Q: What does PBEsol+SOC give for orthorhombic ordered Be2Hf0.25Zr0.75 (Fmmm, #69)?
A: The density of states within about 0.4 eV of the Fermi energy is 0.673 states/eV per atom.

Task: estimate the r2SCAN result for Hg2Be3S4Se (I-4m2).
Answer: electron effective mass 0.21 m0

Q: What does r²SCAN0 give for tetragonal In2CrO6 (indium chromium oxide) (I-42m, #121) (cell parameters taken from In2MoO6)?
A: The calculated energy gap is 3.7 eV.

Task: estimate the HSE06 result for Nb2Mn3Rh (P63/mmc).
Answer: calculated energy gap 0.0 eV

Q: What does LDA give for orthorhombic MnB (manganese monoboride) (Cmcm, #63) ((010) in-plane biaxial strain of -1.6%) (remark: doubtful: the pseudopotential, basis or grid may have caused an error)?
A: The net magnetic moment μ is 0.9 μ_B/atom.
Measurements on unstrained MnB (Cmcm) find a saturation moment per atom of 0.77 μB (10 K, vibrating-sample magnetometry).

Task: estimate the B1WC result for triclinic C9Fe3O9Te2 (P-1, #2).
Answer: calculated minimum direct energy gap 2.863 eV

Q: What does r2SCAN give for rhombohedral AgBiS2 (silver bismuth sulfide) (R-3m, #166)?
A: The lattice constant a is 4.026 Å, the c-axis lattice parameter is 19.00 Å, the density is 7.117 g cm⁻³ and the mean nearest-neighbour (NN) spacing is 2.799 Å.
Measurements on it find a = 4.07, c = 19.06 Å (β, matildite). Measurements on AgBiS2 (matildite, P-3m1) find a density of 6.9 g/cm³.

Q: What does r2SCAN give for monoclinic Ta3VMoC5 (tantalum vanadium molybdenum carbide) (Cm, #8)?
A: The avg. NN distance at the Ta site (6 neighbors) is 2.200 Å.

Task: estimate the r2SCAN result for tetragonal Sr2FeIr4Ge3 (strontium iron iridium germanide) (P-4m2, #115) (uniaxial strain ε = +1.5% along [110]).
Answer: net magnetic moment μ 0.4 μ_B/atom

Q: What does HSE06 give for orthorhombic CaAu5Si2 (calcium gold silicide) (Immm, #71) (uniaxial strain ε = +1% along [010])?
A: The cell volume per atom is 19 A^3/atom.

Task: estimate the PBEsol result for HfVSi4C6 (Cm).
Answer: formation enthalpy 0.0 eV atom⁻¹

Task: estimate the PBEsol result for tetragonal La2ZrO2 (lanthanum zirconium oxide) (I4/mmm, #139).
Answer: softest optical mode frequency at q = 0 (negative if unstable) 62.88 cm^-1

Q: What does MACE-MPA-0 (machine-learned potential) give for CaMgSn2Al (I-4m2) (remark: without LO-TO splitting)?
A: The highest-frequency Γ mode without LO–TO splitting is 216 cm^-1.

Task: estimate the r2SCAN result for Pd10Au2SeS (I4/mmm).
Answer: density of states within about 0.4 eV of the Fermi energy 0.615 states/eV per atom

Task: estimate the SevenNet-l3i5 (machine-learned potential) result for tetragonal SmScSi (samarium scandium silicide) (I4/mmm, #139) ((100) in-plane biaxial strain of -1.2%).
Answer: cell volume per atom 24 A^3/atom
In experiments on unstrained SmScSi (I4/mmm), the volume is 23.48 Å³/atom (diffraction).

Task: estimate the PBEsol result for hexagonal HgTe (mercury telluride) (P63/mmc, #194) (pressurized to 0.5 GPa).
Answer: calculated energy gap 0.0 eV
When HgTe (phase not stated) at ambient pressure is measured, the band gap is 0.0 eV (zero-gap material).

Q: What does PBEsol give for tetragonal FePt2Zn intermetallic (P4/mmm, #123) ((001) in-plane biaxial strain of +2.4%)?
A: The lattice constant a is 2.835 Å, the c-axis lattice parameter is 6.944 Å, the density is 15.21 g cm⁻³, the mean nearest-neighbour (NN) spacing is 2.646 Å, the d_min(Zn–first shell) is 2.664 Å and the longest Zn bond length in the first coordination shell is 2.835 Å.

Task: estimate the optB88-vdW result for monoclinic BaZrTi2O7 (barium zirconium titanium oxide) (C2, #5) (remark: doubtful).
Answer: harmonic average of the effective mass of holes over crystal directions 2.872 m0

Task: estimate the HSE06 result for orthorhombic Ba2ScNbO6 (barium scandium niobium oxide) (Amm2, #38) ((010) in-plane biaxial strain of -1.5%).
Answer: calculated energy gap 2.5 eV

Task: estimate the PBEsol result for monoclinic La4TaAs2Te (P2/m, #10).
Answer: bulk modulus K 63 GPa

Task: estimate the LDA result for rhombohedral SrPdBr6 (strontium palladium bromide) (R-3, #148).
Answer: harmonic average of the effective mass of holes over crystal directions 2.913 m0, Voigt–Reuss–Hill shear modulus 9.54 GPa, Young's modulus (Voigt–Reuss–Hill average) 26.45 GPa, C11 57.11 GPa and C12 32.41 GPa

Task: estimate the HSE06 result for monoclinic CrAuSe4 (chromium gold selenide) (P2/m, #10) (up-up-down spin configuration).
Answer: largest local magnetic moment (spin contribution) 3.073 μ_B

Q: What does PBEsol give for trigonal TlNO2 (thallium nitrite) (P3121, #152)?
A: The harmonic average of the effective mass of holes over crystal directions is 1.312 m0.

Task: estimate the HSE06 result for tetragonal ordered Si0.5Ge0.5 (P-4m2, #115) ((100) in-plane biaxial strain of +1%).
Answer: calculated minimum direct energy gap 1.121 eV, median energy of optical transitions 4.548 eV, E_strain 2.441 meV per atom and half-trace of the in-plane stress tensor (compression negative) 1.967 GPa

Task: estimate the PBEsol result for cubic Ba2TaMoO6 (barium tantalum molybdenum oxide) (Fm-3m, #225) (pressurized to 10 GPa).
Answer: density of states within about 0.2 eV of the Fermi energy 0.377 states/eV per atom

Q: What does SevenNet-0 (machine-learned potential) give for orthorhombic LaScNb2Si2 (lanthanum scandium niobium silicide) (Ima2, #46) (remark: doubtful: it relaxed to a cell whose proportions differ from the given one's by over 8%)?
A: The Voigt–Reuss–Hill shear modulus is 17.23 GPa, the Young's modulus (Voigt–Reuss–Hill average) is 48.69 GPa, the Poisson's ratio (Hill) is 0.412, the longitudinal acoustic velocity (polycrystalline average) is 4.526 km s⁻¹, the transverse sound velocity vt of the polycrystalline aggregate is 1.747 km s⁻¹ and the elastic Debye temperature θD is 214.2 K.

Q: What does rVV10 give for triclinic IBrCl2 (P-1, #2)?
A: The formation enthalpy is -0.5 eV atom⁻¹.

Q: What does PET-OMat-S (machine-learned potential) give for cubic MoMnFeZn intermetallic (F-43m, #216)?
A: The Voigt–Reuss–Hill shear modulus is 81.17 GPa, the Young's modulus (Voigt–Reuss–Hill average) is 214.9 GPa, the C11 is 265.4 GPa, the C12 is 172.7 GPa, the C44 is 118.1 GPa and the Poisson's ratio (Hill) is 0.324.

Task: estimate the PBEsol+D3 result for ZnAg2SiTe3S (P1).
Answer: harmonic average of the effective mass of holes over crystal directions 0.198 m0

Task: estimate the PBEsol result for hexagonal Hf3RhNi2Al3 intermetallic (P-62m, #189).
Answer: C33 182.8 GPa, C44 101.4 GPa, Poisson's ratio (Hill) 0.325, longitudinal acoustic velocity (polycrystalline average) 4.993 km s⁻¹, transverse sound velocity vt of the polycrystalline aggregate 2.542 km s⁻¹ and elastic Debye temperature θD 338.1 K

Q: What does PBEsol give for NiSi2 (Fm-3m)?
A: The density of states within about 0.2 eV of the Fermi energy is 0.299 states/eV per atom, the avg. Fermi velocity vF is 6.641 10⁵ m/s, the Voigt–Reuss–Hill shear modulus is 52.17 GPa, the Young's modulus (Voigt–Reuss–Hill average) is 141.0 GPa, the C11 is 198.0 GPa and the C12 is 138.1 GPa.

Task: estimate the PBEsol result for orthorhombic ordered Y2Te0.75Se0.25 (Amm2, #38).
Answer: bulk modulus K 67 GPa